Computed values

* NaBeSb (space group P6₃/mmc), Al_Be, -1.6% (0001) epitaxial strain, dopant fraction 1/8: r2SCAN theoretical gap between filled and empty levels 0.000 eV
* ordered GeS₀.₅Se₀.₅ (space group P2₁/m): vdW-DF-cx theoretical smallest direct gap 1.072 eV [experiment: GeS0.5Se0.5 (alloy, Pnma): smallest direct gap 1.38 eV (polarised absorption and photoreflectance)]
* ScCuSi (space group P6̄2m), (101̄0)-oriented surface, 11.0 Å slab: r2SCAN (remark: doubtful: it includes the strain energy of another functional's geometry) surface energy 1.92 J/m²
* NbMoS₄ (space group Cm): PBEsol density of states within about 0.2 eV of the Fermi level 0.475 states/eV per atom
* In₃AlGa₂P₃As₃ (space group P31m), (101̄0)-oriented surface, 12.3 Å slab: HSE06@PBE ionization potential 5.31 eV
* PtCu₂ (space group C2/m): PBE energy of formation -0.13 eV per atom
* ordered Ta₀.₅Nb₀.₅WS₂Se₂ (space group P6̄m2): PBE+D3(BJ) energy of formation -0.88 eV per atom
* In₂AlN₃ (space group Cmc2₁), neutral V_Al, simulation box of 24 atoms: PBE (remark: doubtful: the moment doesn't fit the electron count, so bands are partly filled on this k-mesh) theoretical gap between filled and empty levels 0.000 eV
* Fe₂Pt₃PdNi₂ (space group Cmmm): PBE energy of formation -0.18 eV per atom
* Nb₆AsP₅ (space group Imm2), (010)-oriented surface, 5.0 Å slab: PBE (remark: doubtful: it includes the strain energy of another functional's geometry) surface energy 2.66 J/m²
* cubic AlAs, neutral Al_As, As-rich environment, 32 atoms per supercell: SevenNet-0+D3(BJ) (machine-learned potential) defect formation energy 3.33 eV
* ordered Ta₀.₅Nb₀.₅C (space group P6̄m2), (112̄0)-oriented surface, 9.1 Å slab: RPBE (remark: doubtful: it includes the strain energy of another functional's geometry) surface energy 2.43 J/m²
* Li₄NiPdAs₄ (space group C2/m), (100)-oriented surface, 12.6 Å slab: PET-OMat-S (machine-learned potential) surface energy 0.25 J/m²
* MgCo2S4 (space group Fd-3m), I substituting for S, 1 in 16: PBEsol substitution energy 1.26 eV
* Ga₅AlSb₆ (space group P3m1), Si_Ga (site 4 of 5), site fraction 1/15: revPBE (remark: doubtful: it includes the strain energy of another functional's geometry) substitution energy 1.00 eV
* NiCoS₂ (space group P3̄m1): MACE-MPA-0 (machine-learned potential) energy of formation -0.27 eV per atom
* ordered AlP₀.₅As₀.₂₅Sb₀.₂₅ (space group R3m), (112̄0)-oriented surface, 6.1 Å slab: HSE06 electron affinity 4.83 eV
* YAlO3 (space group R3): HSE06@PBE theoretical widest gap near the Fermi level 5.870 eV, theoretical gap between filled and empty levels 5.870 eV
* ordered Bi₂S₁.₅Se₁.₅ (space group Pm), In_Bi (site 7 of 8), site fraction 1/16: PET-OMat-S (machine-learned potential) (remark: doubtful: it includes the strain energy of another functional's geometry) substitution energy 0.02 eV
* AlSe (space group C2/m), 2D form, 1L: r²SCAN+D4 ionization potential 5.31 eV
* IrCuAl₄ (space group I422), neutral V_Cu, 24-atom supercell, referenced to the pure elements: PBEsol defect formation energy 1.12 eV
* CdSe (space group Fm3̄m): RPBE (remark: doubtful) density of states within about 0.2 eV of the Fermi level 0.138 states/eV per atom
* YCl, S_Cl in a sheet, doped with 25% sulfur: LDA (VWN)+SOC density of states within about 0.4 eV of the Fermi level 0.925 states/eV per atom
* BaSrBi₃Sb₃ (space group P4̄m2): PBEsol density of states within about 0.4 eV of the Fermi level 0.571 states/eV per atom
* CrSi (space group P213), (001) surface, 6.8 Å film: LDA (remark: doubtful) work function 4.51 eV [experiment: CrSi (P213): work function 3.47 eV (298 K)]
* KMgP (space group Cmme), neutral Hᵢ, -4.5% biaxial strain in the (110) plane of the ordered structure, 24-atom supercell: PBEsol (remark: doubtful) net spin moment of the cell 1 μB
* HfMoO₅ (space group Cm), (010)-oriented surface, 9.6 Å slab: PBEsol surface energy 0.31 J/m²
* ordered Ba₀.₅Ca₀.₅F₂ (space group R3̄m), (112̄0)-oriented surface, 10.3 Å slab: PW91 (remark: doubtful: it includes the strain energy of another functional's geometry) surface energy 0.32 J/m²
* fcc Li: PBEsol density of states within about 0.4 eV of the Fermi level 0.494 states/eV per atom, Drude plasma energy (mean over directions) 6.655 eV, resistivity times mean free path, ρλ (mean over directions) 9.325 10⁻¹⁶ Ω m² [experiment: Li (Im-3m): plasma energy 6.4 eV (Drude fit to optical data)]
* ordered GaTe₀.₅Se₀.₅ (space group P6₃mc), 2D form, 2-layer: PBE+D3 (remark: doubtful) ionization potential 4.82 eV
* ordered Cd₀.₂Zn₀.₈S (space group R3m): PET-OMat-S+D3(BJ) (machine-learned potential) shear modulus (Hill average) 28.66 GPa, Young's modulus (Hill average) 75.80 GPa, elastic constant C11 115.2 GPa, elastic constant C12 49.32 GPa, elastic constant C13 44.43 GPa, elastic constant C33 134.1 GPa
* BaAl₄ (space group I4/mmm), (100)-oriented surface, 13.7 Å slab: PBEsol work function 3.49 eV